DFT results

We ran DFT-PBEsol on BeCd$_{3}$S$_{2}$Se$_{2}$ in R3m, no. 160 (+1% isotropic strain within the (10-10) plane) and found that its average volume per atom is 23.7 A^3/atom.

When Bi$_{2}$Te$_{5}$ in C2/m, no. 12 is calculated with DFT (LDA), the average volume per atom is 33.3 A^3/atom.

When NbMo2In9 in Fmmm is calculated with r2SCAN+D3(BJ)-ATM, the average volume per atom is 20.1 A^3/atom.

Measurements on HfO2 (P21/c) at ambient pressure find a volume of 11.53 Å³/atom (diffraction). We ran vdW-DF2 on monoclinic HfO$_{2}$ (at 4 GPa) and found that its average volume per atom is 12.0 A^3/atom.